{"compound": "HfTi2C2N", "space_group": "P3m1", "system": "(11-20) surface, 9.3 Å film", "method": "PBEsol", "work function [eV]": 3.65}
{"compound": "Mn₂Ga₂Sn(0001) surface", "space_group": "#164", "system": "5.0 Å slab", "method": "MACE-MPA-0 (machine-learned potential)", "surface energy [J/m²]": 1.03}
{"compound": "SrAuZn₁₁", "space_group": "#2", "system": "point defect V_Zn⁰ (next to 1 Au, 1 Sr and 12 Zn), supercell of 26 atoms", "method": "PBEsol", "density of states within about 0.4 eV of the Fermi level [states/eV per atom]": 0.339}
{"compound": "B3Si", "space_group": "Imma", "system": "Br substituting for B (site 4 of 4), 1 in 48", "method": "B3LYP", "theoretical widest gap near the Fermi level [eV]": 1.436, "theoretical gap between filled and empty levels [eV]": 1.436, "experiment": "undoped B3Si (Imma): band gap 2.0 eV (diffuse reflectance)"}
{"compound": "ZrPdAg", "space_group": "P63/mmc", "system": "(11-20) surface, 4.7 Å film", "method": "r2SCAN+D3(BJ)+SOC", "work function [eV]": 4.22}
{"compound": "ScCuZrSe4", "space_group": "Imma", "system": "Ti substituting for Sc, 1 in 4", "method": "r2SCAN+D3(BJ)-ATM", "remark": "doubtful: the moment doesn't fit the electron count, so bands are partly filled on this k-mesh", "net spin moment of the cell [μB]": 0.889, "largest spin moment on one atom [μB]": 0.613}
{"compound": "MgAgZn₂", "space_group": "#119", "system": "point defect V_Zn⁰ (site 1 of 2), supercell of 32 atoms", "method": "r²SCAN", "mean outward shift of the defect site's first shell of neighbours [Å]": -0.021, "largest shift of a host atom [Å]": 0.034}
{"compound": "CaMgAuAl(110) surface", "space_group": "#12", "system": "8.1 Å slab", "method": "PBEsol", "work function [eV]": 3.98}
{"compound": "ordered Hf₀.₅Zr₁.₅Ni₃", "space_group": "#8", "method": "r2SCAN+rVV10", "formation energy [eV per atom]": -0.38}
{"compound": "LaPTe", "space_group": "Pnma", "system": "(010) surface, 8.0 Å film", "method": "r2SCAN+D4", "electron affinity [eV]": 4.33}
{"compound": "KGaCr2O8", "space_group": "C2/m", "system": "neutral Cr vacancy, 36-atom cell", "method": "HSE06", "theoretical widest gap near the Fermi level [eV]": 3.017, "theoretical gap between filled and empty levels [eV]": 3.017, "net spin moment of the cell [μB]": 2, "largest spin moment on one atom [μB]": 0.837}
{"compound": "Ba₄Hg₂AsP₃", "space_group": "#8", "method": "PBEsol", "remark": "doubtful: the gap is so narrow that the bands may be inverted", "hole mass (harmonic mean over directions) [m_e]": 0.244}
{"compound": "ordered InP₀.₂₅As₀.₇₅(010) surface", "space_group": "#8", "system": "10.7 Å slab", "method": "PBEsol", "surface energy [J/m²]": 0.57}
{"compound": "Sc₄SbTeSeS", "space_group": "#10", "method": "BLYP", "density of states within about 0.4 eV of the Fermi level [states/eV per atom]": 0.546}
{"compound": "HRhS₂", "space_group": "#31", "method": "TM", "theoretical smallest direct gap [eV]": 0.638}
{"compound": "In6GaBi2", "system": "(001) film, about 8 Å thick (on the ordered crystal's own axes), with Hg for the outermost In", "method": "N12-SX", "theoretical band gap [eV]": 0.00}
{"compound": "Hf₂ZrNbS₈", "space_group": "#164", "method": "rVV10", "density of states within about 0.4 eV of the Fermi level [states/eV per atom]": 0.250}
{"compound": "ordered Hg₀.₂₅Zn₀.₇₅S", "space_group": "#6", "system": "point defect V_S⁰ (site 3 of 8), supercell of 32 atoms", "method": "HSE06", "theoretical widest gap near the Fermi level [eV]": 2.102, "theoretical gap between filled and empty levels [eV]": 2.102}
{"compound": "Ba₂ScZrO₆", "space_group": "#225", "system": "point defect Zrᵢ⁰, supercell of 30 atoms", "method": "r²SCAN", "largest shift of a host atom [Å]": 1.042}
{"compound": "La₄Sc", "space_group": "#139", "method": "MVS", "density of states within about 0.2 eV of the Fermi level [states/eV per atom]": 1.319}
{"compound": "Zr₂Ti₂CrN₅", "space_group": "#139", "system": "point defect V_Cr⁰, supercell of 50 atoms", "method": "HSE06", "density of states within about 0.4 eV of the Fermi level [states/eV per atom]": 0.245, "spin polarisation near the Fermi level [%]": -6.83, "net spin moment of the cell [μB]": 11.15, "largest spin moment on one atom [μB]": 2.523}
{"compound": "AuAlS₂(010) surface", "space_group": "#13", "system": "3.5 Å slab", "method": "HSE06", "surface energy [J/m²]": 0.05}
{"compound": "Mn4AlGe", "space_group": "Pmc21", "method": "r²SCAN", "density of states within about 0.4 eV of the Fermi level [states/eV per atom]": 0.626, "spin polarisation near the Fermi level [%]": -36.44, "largest spin moment on one atom [μB]": 3.473}
{"compound": "KRhSe₂", "space_group": "#12", "method": "DD-PBE0", "theoretical band gap [eV]": 1.43}
{"compound": "Zr3AlC2 MAX phase", "space_group": "P63/mmc", "system": "Pb substituting for Zr (6-fold site), 1 in 18", "method": "r2SCAN-L", "density of states within about 0.4 eV of the Fermi level [states/eV per atom]": 0.350}
{"compound": "Mg₄ZrZn₅(110) surface", "space_group": "#123", "system": "4.5 Å slab", "method": "HSE06", "work function [eV]": 3.61}
{"compound": "Ba₂SiS₄ (barium thiosilicate)", "space_group": "#11", "method": "MACE-MPA-0 (machine-learned potential)", "volume [Å³ per atom]": 28.1}
{"compound": "SrMg2PtGa", "space_group": "I4mm", "system": "(100) surface, 8.7 Å film", "method": "r²SCAN", "surface energy [J/m²]": 0.92}
{"compound": "RuCuAl₄", "space_group": "#139", "system": "point defect Al_Ru⁰, supercell of 24 atoms", "method": "r²SCAN", "mean outward shift of the defect site's first shell of neighbours [Å]": 0.011, "largest shift of a host atom [Å]": 0.109}
{"compound": "NaMnBi", "space_group": "#129", "method": "PBEsol", "largest spin moment on one atom [μB]": 3.846, "experiment": "ordered moment 4.5 μB (for Mn, give or take 0.1, at 16 K, by neutron diffraction)"}
{"compound": "KBiO₂", "space_group": "#15", "system": "point defect Pb_Bi, site fraction 1/8", "method": "r²SCAN", "lattice constant a [Å]": 7.853, "lattice constant b [Å]": 7.931, "lattice constant c [Å]": 5.994, "mean distance from the doped site to its 4 nearest neighbours [Å]": 2.250, "change in volume per atom [%]": -0.011}
{"compound": "AgGaO₂ (silver gallium oxide)", "space_group": "#33", "method": "HSE06", "lattice constant a [Å]": 5.605, "lattice constant b [Å]": 7.150, "lattice constant c [Å]": 5.512, "experiment": "a = 5.562, b = 7.147, c = 5.469 Å (synchrotron powder XRD, on the paper's own axes)"}